Simulation summary

crystal & symmetry & case & method & remark & result & measured \\
\hline
tetragonal PdNiGe & P4/nmm & Sb_Pd, substitution level 1/8 & MS-B86bl & doubtful: it includes the strain energy of another functional's geometry & substitution energy 3.15 eV & - \\
tetragonal TiIr4Zn2Ga & P4/mmm & Hf_Ti, substitution level 1/4 & r²SCAN & - & density of states within about 0.4 eV of the Fermi level 0.188 states/eV per atom & - \\
rhombohedral MgCdZn4S6 & R3 & neutral Vac_Cd, pure-element reservoirs, 48-atom supercell & r2SCAN+rVV10 & - & defect formation energy 4.48 eV & - \\
monoclinic Pt2Se3Te & Pm & sheet, 3 layers thick & r2SCAN+D3(BJ)+SOC & - & theoretical band gap 0.00 eV & - \\
hexagonal SrCuGe & P-6m2 & - & r2SCAN+D3(BJ)-ATM+SOC & doubtful & density of states within about 0.4 eV of the Fermi level 0.519 states/eV per atom & - \\
Ti2MoCu & Fm-3m & neutral Cu vacancy, 32-atom cell, from the pure elements & N12 & doubtful: it includes the strain energy of another functional's geometry & defect formation energy 1.95 eV & - \\
rhombohedral Mg2ScTaO6 & R3 & Ti_Sc, substitution level 1/4 & r2SCAN+rVV10 & doubtful: it includes the strain energy of another functional's geometry & substitution energy 2.14 eV & - \\
rhombohedral Y4Zn3Ga & R-3m & - & GGA-PBEsol & - & elastic constant C33 137.0 GPa; elastic constant C44 34.31 GPa; highest zone-centre vibration of the computed cell 164.9 cm⁻¹; Poisson's ratio (Hill average) 0.264; longitudinal speed of sound in a polycrystal 4.512 km/s; transverse speed of sound in a polycrystal 2.556 km/s & - \\
tetragonal YGaAl6N8 & P-42m & neutral Vac_Al (site 1 of 3), supercell size: 32 atoms & r²SCAN & doubtful: the cell, or its vacuum, may be too small for this result & mean outward shift of the defect site's first shell of neighbours 0.591 Å; largest shift of a host atom 0.999 Å & - \\
orthorhombic Nb5WC2N4 & Imm2 & neutral Vac_Nb (site 3 of 3), supercell size: 24 atoms & GGA-PBEsol & - & density of states within about 0.4 eV of the Fermi level 0.381 states/eV per atom & - \\
monoclinic Ca2Au3Sn2 & C2/m & neutral Ca_Au (3-fold site), supercell size: 42 atoms & HSE12s & - & density of states within about 0.4 eV of the Fermi level 0.278 states/eV per atom & - \\
RuCoNi2 & P-6m2 & (11-20) surface, 6.4 Å film & PET-OMat-S (machine-learned potential) & - & surface energy 2.42 J/m2 & - \\
Hf2TaNbGe2 & Immm & - & GGA-PBEsol & - & density of states within about 0.2 eV of the Fermi level 0.473 states/eV per atom; shear modulus (Hill average) 67.47 GPa; Young's modulus (Hill average) 177.9 GPa; Poisson's ratio (Hill average) 0.319; longitudinal speed of sound in a polycrystal 4.588 km/s; transverse speed of sound in a polycrystal 2.368 km/s & - \\
tetragonal W2CoPt4Cu & P4/mmm & neutral Pt_W (next to 4 Cu and 8 Pt), supercell size: 32 atoms & GGA-PBEsol & - & density of states within about 0.4 eV of the Fermi level 1.052 states/eV per atom; net spin moment of the cell 0.000 μB; largest spin moment on one atom 1.199 μB & - \\
cubic dinickel orthosilicate (Ni2SiO4) & Fd-3m & - & SCAN+rVV10 & - & largest spin moment on one atom 1.673 μB & Ni2SiO4 (Pnma): ordered moment = 2.08 μB (for Ni, 2 K, neutron powder diffraction) \\
tetragonal MgMnAu2 & P4/mmm & (110) surface, 11.3 Å thick film & GGA-PBEsol & - & work function 4.31 eV & - \\